Task: estimate the r2SCAN result for GeSi2C3 (space group Cmc2_1).
Answer: mass per unit volume 4.21 g/cc, E_compound − E_competing phases 126 meV atom⁻¹ and energy of cohesion 6.08 eV atom⁻¹

Task: estimate the r2SCAN result for Cs3ScV2O8 (space group P-3m1).
Answer: magnetic moment 0.00 μ_B/atom

Experimentally, SnS (Pnma) has a band gap of 1.05 eV (alpha-SnS, orthorhombic Pnma).
Q: What does HSE06 with spin-orbit coupling give for alpha-SnS (space group Pnma)?
A: The computed Eg is 1.10 eV.

Q: What does r2SCAN give for ScAl2C2 (space group P-3m1)?
A: The mass per unit volume is 3.51 g/cc, the E_compound − E_competing phases is 92 meV atom⁻¹ and the DOS at the Fermi level is 0.21 per eV per atom.

As measured, SbO2 (Pna21) has a band gap of 3.26 eV (powder, UV-vis absorption at room temperature).
Q: What does HSE06 give for β-SbO2 (space group C2/c)?
A: The computed direct gap Eg^dir is 3.66 eV.

Q: What does r2SCAN give for AgBi2 (space group R3m)?
A: The volume per atom is 29.9 Å3/atom.

Q: What does r2SCAN give for BeSiF6 (space group Imm2)?
A: The formation energy per atom is -3.34 eV atom⁻¹.

Task: estimate the rev-vdW-DF2 result for PtAu2Br6 (space group P-31m).
Answer: magnetic moment 0.00 μ_B/atom

When Cu3Se2 (P-421m) is measured, the formation enthalpy is -96.8 kJ/mol (298.15 K, mean of direct synthesis calorimetry and electrochemical cell results).
Task: estimate the r2SCAN+rVV10 result for Cu3Se2 (space group P-421m).
Answer: formation energy per atom -0.18 eV atom⁻¹

Task: estimate the HSE06 result for ordered Sr0.5Ca0.5TiO3 (space group Pmn2_1).
Answer: computed Eg 3.79 eV

Task: estimate the HSE06 result for Ra3SnS4 (space group R3m).
Answer: computed direct gap Eg^dir 2.31 eV

Task: estimate the r2SCAN result for RbGaO2 (space group Pbca).
Answer: computed Eg 3.83 eV

Task: estimate the HSE06 result for MgInPS (space group Pmn2_1).
Answer: computed direct gap Eg^dir 1.88 eV, mass per unit volume 3.45 g/cc and E_compound − E_competing phases 52 meV atom⁻¹

Task: estimate the linear response in PBEsol result for ThPb3 (space group Pm-3m).
Answer: dimensionless e-ph coupling constant 0.72

Task: estimate the PBEsol result for NbCr2Al (space group P4_2/mmc) (wavelength: 633, thickness: 10).
Answer: minimum ħω_p over polarizations 2.46 eV, 633 nm reflectivity 68 %, plasmonic quality factor −ε1/ε2 at 633 nm 0.16, lightness L* 86, CIELAB a* 0.00 and CIE 1976 colour parameter b* 3

When AgGaS2 (I-42d) is measured, the band gap is 2.73 eV (direct).
Q: What does DD-RSH-CAM with spin-orbit coupling give for chalcopyrite AgGaS2?
A: The computed Eg is 2.78 eV.

Task: estimate the at 1064 nm, r2SCAN carried to HSE06's gap by Miller's rule result for KNaAgPS4 (space group I-4) (wavelength: 1064).
Answer: effective NLO coefficient at 1064 nm for optimised phase-matching angles 0.00 pm/V, squared phase-matched non-linear coefficient over refractive index cubed at 1064 nm 0.00 pm²/V², d_powder(1064 nm) 8.13 pm/V and maximum SHG coefficient d for parallel pump and harmonic polarizations at 1064 nm 11.11 pm/V

Q: What does r2SCAN give for TaRh2B2 (space group P3_1)?
A: The computed Eg is 0.00 eV.

Task: estimate the HSE06 result for Li2CaTeI2 (space group R3m).
Answer: computed direct gap Eg^dir 4.22 eV

Q: What does Boltzmann equation in PET-OMAD (on a structure that the potential relaxed and DFT didn't) give for ZrO2 (space group P4_2/mnm) (temperature: 300)?
A: The cutoff MFP giving half of the total lattice thermal conductivity at 300 K by the BTE with a machine-learned force field is 21.9 nm.

Q: What does PBE+D3 give for Sb2Br3Cl3 (space group R3)?
A: The formation energy per atom is -0.76 eV atom⁻¹.

Task: estimate the PBEsol result for BaCd2Pb2 (space group I4/mmm) (wavelength: 532, thickness: 10).
Answer: C*ab 5, solar-weighted absorptance of a planar surface 36 %, T_vis (daylight, 10 nm thick film) 26 %, bandwidth of hyperbolic dispersion 0.00 eV and polarization-dependent reflectance difference (532 nm) 8 points

Q: What does r2SCAN give for CuZn3 (space group Pnma)?
A: The mass per unit volume is 8.18 g/cc, the E_compound − E_competing phases is 9 meV atom⁻¹, the energy of cohesion is 2.15 eV atom⁻¹ and the DOS at the Fermi level is 0.22 per eV per atom.

Task: estimate the r2SCAN result for MgSnN2 (space group I-42d).
Answer: magnetic moment 0.00 μ_B/atom

Q: What does Boltzmann equation in PET-MAD, on a structure that the potential relaxed and DFT didn't give for CuGaGe2P4 (space group I-4) (temperature: 300)?
A: The off-diagonal share of the lattice thermal conductivity at 300 K in an MLIP-based BTE calculation is 0.0 %, the four-phonon scattering fraction for heat-carrying phonons at 300 K (BTE, MLIP) is 13 % and the cutoff MFP giving half of the total lattice thermal conductivity at 300 K by the BTE with a machine-learned force field is 325.6 nm.

Task: estimate the PBE0 result for Li9Cr2F15 (space group Cm).
Answer: computed direct gap Eg^dir 6.72 eV and mass per unit volume 2.98 g/cc

Task: estimate the HSE06 result for BeCN2 (space group I-4m2).
Answer: formation energy per atom -0.45 eV atom⁻¹

Q: What does r2SCAN+rVV10 give for Cs2AgSbCl6 double perovskite (space group Fm-3m)?
A: The formation energy per atom is -1.59 eV atom⁻¹.

Task: estimate the r2SCAN+D4 result for Zr4O2N3F3 (space group P1).
Answer: magnetic moment 0.00 μ_B/atom

Task: estimate the r2SCAN+rVV10 result for Tl2BaSe2 (space group P-3m1).
Answer: magnetic moment 0.00 μ_B/atom

Q: What does the Bethe-Salpeter equation (on r2SCAN's bands) give for GaOF (space group Pmn2_1)?
A: The BSE-calculated electron–hole binding energy of the lowest-lying spin-singlet exciton is 0.403 eV, the splitting between the lowest singlet and the lowest bright exciton is 0.000 meV, the total oscillator strength per unit volume of the lowest-energy bright exciton is 0.21 per nm³ and the polarization-maximized oscillator strength of the lowest bright excitonic transition is 0.6 per nm³.

Q: What does r2SCAN give for SrMnZnAs2 (space group P3m1)?
A: The mass per unit volume is 5.21 g/cc, the E_compound − E_competing phases is 8 meV atom⁻¹ and the energy of cohesion is 3.31 eV atom⁻¹.